Calculated properties

Within PET-OMAD-S (machine-learned potential), RuCu [P-6m2] is found to have a volume of 12.6 Å³ per atom.
Within PBEsol on HSE06 bands with spin–orbit coupling, wurtzite GaN [P63mc] is found to have an electron mobility at 300 K (mean over directions) of 1620 cm²/(V s), an electron mobility at 300 K (in the basal plane) of 1679 cm²/(V s), an electron mobility at 300 K (along c) of 1502 cm²/(V s), an electron mobility at 300 K (in the strained plane, on average) of 1590 cm²/(V s), an electron mobility at 300 K (normal to the strained plane) of 1679 cm²/(V s) and a hole mobility at 300 K (mean over directions) of 59.57 cm²/(V s). Experiment gives it an electron mobility of 0.12 m²/(V s) (hexagonal, 300 K), an electron mobility of 900 cm²/(V s) (bulk material) and a hole mobility of 30 cm²/(V s) (wurtzite, highest value).
antifluorite K2Se [Fm-3m] was studied in PET-OMAD-S (machine-learned potential), where its shear modulus (Hill average) equals 7.73 GPa, its Young's modulus (Hill average) equals 19.98 GPa, its elastic constant C11 equals 27.57 GPa, its elastic constant C12 equals 10.27 GPa, its elastic constant C44 equals 7.17 GPa and its Poisson's ratio (Hill average) equals 0.292.
Within GFN1-xTB (tight binding), zinc-blende BAs is found to have a volume of 13.1 Å³ per atom. Measurements on BAs (F-43m) find a volume of 13.63 Å³/atom (diffraction).
Within DFT (PBE), NaCl-type CaS (under uniaxial strain of +2.4% in the [001] direction, other dimensions fixed) is found to have a hole mass (harmonic mean over directions) of 0.506 m_e, an energy relative to the unstrained cell of 4.790 meV/atom and a uniaxial stress, positive in tension of 2.619 GPa.
Within PET-OMAD-S (machine-learned potential), In2AlSb3 [Imm2] is found to have a bulk modulus of 45 GPa.
TaP [I41md] was studied in DFT (PBE), where its volume equals 15.9 Å³ per atom.
Within MACE-MPA-0 (machine-learned potential), TaSiC2 [P-4m2] is found to have a formation energy of 0.10 eV per atom.